Calculated properties

A N substitutional on C (site 2 of 3) in moissanite-6H (SiC) (1 in 24) was studied in DFT-PBEsol (remark: doubtful), where its M$_{tot}$ per cell equals 0.202 μ_B and its largest single-site spin moment (m$_{max}$) equals 0.008 μ_B.
Within DFT (LDA), a neutral vacancy on the In sublattice in InN (36-atom cell) is found to have a mean radial shift ⟨Δr⟩ of the defect's first neighbours (negative if inward) of 0.219 Å and a largest displacement of a host atom of 0.299 Å.
Within DFT (r2SCAN), the (11-20) surface of η-Hf$_3$N$_2$ in R-3m, no. 166 (11.2 Å film) is found to have a mean density of states in a window of roughly ±0.2 eV centred on E$_F$ of 0.412 states/eV per atom.
Within DFT (LDA), a two-dimensional (2D) nanosheet of CdI2-type FeBr$_2$ (1 layer) is found to have a cleavage energy E$_{cl}$ of 0.2 J/m2.
Bi substituting for Sn in Cu2NiSnSe4 in I-4 (1 in 4) was studied in DFT (r2SCAN), where its energy of substitution equals 0.7 eV.
Within DFT (LDA), Al in Fm-3m is found to have a cell volume per atom of 16 Å^3/atom. Experiment gives it a volume of 16.60 Å³/atom (diffraction).
A Zn substitutional on Fe in Fe$_2$BaS$_4$ in P6$_3$, no. 173 (1 in 8) was studied in DFT-PBE, where its M$_{tot}$ per cell equals 4 μ_B and its largest single-site spin moment (m$_{max}$) equals 2.820 μ_B.
Within DFT-PBEsol, a Cd substitutional on Al (site 1 of 3) in ordered Ga$_{0.25}$Al$_{0.75}$N in Pm, no. 6 (1 in 12) is found to have a calculated largest energy gap near the Fermi level of 2.877 eV and a calculated occupied-unoccupied gap of 0.000 eV. Experimentally, Ga0.25Al0.75N (alloy, wurtzite, P63mc) has a band gap of 5.25 eV (film, 300 K, deep-UV photoluminescence).
Within PET-OMat-S (machine-learned potential), pyrite-type PtP$_2$ is found to have a cell volume per atom of 16 Å^3/atom. Experimentally, it has a volume of 15.40 Å³/atom (diffraction).
Within DFT (r2SCAN), the (001) surface of Mg2ZnSi2 in P2/c (16.7 Å film) is found to have a mean density of states in a window of roughly ±0.2 eV centred on E$_F$ of 0.104 states/eV per atom.
The (001) surface of TiFe$_2$O$_5$ in Cmcm, no. 63 (5.1 Å film) was studied in DFT-PBE (remark: not the ground state; doubtful), where its mean density of states in a window of roughly ±0.2 eV centred on E$_F$ equals 0.297 states/eV per atom and its spin polarization near E$_F$ equals 2.80 %.
Within LDA+U, In$_{2}$AlGaZn$_{2}$O$_{8}$ in R3m, No. 160 is found to have a hole effective mass (harmonic mean over directions) of 3.464 m_e.
The (10-10) surface of 211 MAX phase Zr$_2$CAl (8.5 Å film) was studied in DFT-PBEsol, where its calculated energy gap equals 0.0 eV.
A neutral vacancy on the Ge sublattice in alpha-quartz GeO$_2$ in P3$_2$21, no. 154 (27-atom cell) was studied in DFT (LDA), where its M$_{tot}$ per cell equals 4 μ_B and its largest single-site spin moment (m$_{max}$) equals 0.954 μ_B.
Within PET-OMAD-S (machine-learned potential), Cd substituting for Ag in AgAl5 in C2/m (1 in 6) is found to have an energy of substitution of 0.5 eV.
ordered HgTe$_{0.5}$Se$_{0.5}$ in P-4m2, no. 115 was studied in PBE+D4 (remark: doubtful), where its Hill-averaged shear modulus G$_H$ equals 9.17 GPa, its Young's modulus (Voigt–Reuss–Hill average) equals 25.70 GPa, its Poisson's ratio (Voigt–Reuss–Hill average) equals 0.402, its polycrystalline P-wave velocity equals 2.685 km s⁻¹, its S-wave velocity of the polycrystalline material equals 1.089 km s⁻¹ and its Debye temperature derived from elastic moduli equals 114.9 K.
The (010) surface of Zn$_2$SrBaO$_2$S$_2$ in Amm2, no. 38 (7.7 Å film) was studied in HSEsol, where its calculated energy gap equals 3.2 eV.
A neutral Te-on-Se antisite defect (6-fold site) in Sb$_2$SeTe$_2$ in P1, no. 1 (30-atom cell, from the pure elements) was studied in SevenNet-l3i5+D3(BJ) (machine-learned potential), where its formation enthalpy equals 0.4 eV.
Within r2SCAN0, a Ce substitutional on Sn in SnGeSiN$_4$ in P2$_1$/m, no. 11 (1 in 4) is found to have a calculated largest energy gap near the Fermi level of 3.574 eV and a calculated occupied-unoccupied gap of 3.574 eV.
A two-dimensional (2D) nanosheet of MoSe$_2$ was studied in r2SCAN+rVV10, where its E$_{vac}$ − E$_{CBM}$ equals 4.0 eV.
A sheet of HfZrSe4 in C2/m (2 layers) was studied in PBE0@PBE (remark: doubtful: the step to a band edge, which was taken from another method's bands, may not hold here), where its E$_{vac}$ − E$_{CBM}$ equals 4.5 eV.
The (10-10) surface of Sc2InGaO6 in P-3m1 (8.7 Å film) was studied in DFT-PBE, where its E$_{vac}$ − E$_{CBM}$ equals 3.7 eV.
The (11-20) surface of CuPt-ordered InGaP2 in R3m (6.0 Å film) was studied in PBE+D3(BJ), where its calculated lowest direct band-gap energy E$_{dir}$ equals 0.698 eV. In the lab, bulk Ga0.5In0.5P (CuPt-ordered, R3m) shows a band gap of 1.85 eV (298 K, ordered alloy, smallest gap observed).
1T-SnSSe was studied in PET-OMat-S (machine-learned potential) (remark: doubtful: it includes the strain energy of another functional's geometry), where its ΔE$_f$ equals -0.3 eV/atom.
Within r2SCAN+rVV10, a neutral vacancy on the In sublattice (4-fold site) in GaInO$_3$ in Cm, no. 8 (30-atom cell) is found to have a M$_{tot}$ per cell of 3 μ_B and a largest single-site spin moment (m$_{max}$) of 0.808 μ_B.
Within DFT-PBEsol, a sheet of VSnSe4 in C2/m (2 layers) is found to have a magnetic moment per atom of 0.1 μB per atom.
Within HSE06@PBE, a two-dimensional (2D) nanosheet of In$_6$Te$_3$SeS$_2$ (remark: doubtful) is found to have an IP of 6.0 eV.
The (110) surface of ZnZrHf in I4mm, no. 107 (11.4 Å film) was studied in DFT-PBEsol, where its surface formation energy equals 1.9 J/m2.
The (11-20) surface of ordered Hg$_{0.25}$Zn$_{0.75}$S in P3m1, no. 156 (7.7 Å film) was studied in HSE06@PBE, where its E$_{vac}$ − E$_{CBM}$ equals 3.7 eV.
The (110) surface of SiO$_2$ in I-4, no. 82 (12.5 Å film) was studied in DFT-PBEsol, where its calculated lowest direct band-gap energy E$_{dir}$ equals 3.752 eV. When bulk SiO2 (P42/mnm) is measured, the optical gap is 8.75 eV (single crystal, 290 K, optical absorption threshold).
The (110) surface of BiKS$_2$ in P4/mmm, no. 123 (17.8 Å film) was studied in DFT-PBEsol (remark: doubtful: the reference from which the result counts may be unsound), where its surface formation energy equals 0.0 J/m2.
Sn$_2$SiGe$_3$ in P3m1, no. 156 was studied in MACE-MPA-0 (machine-learned potential), where its ΔE$_f$ equals 0.1 eV/atom.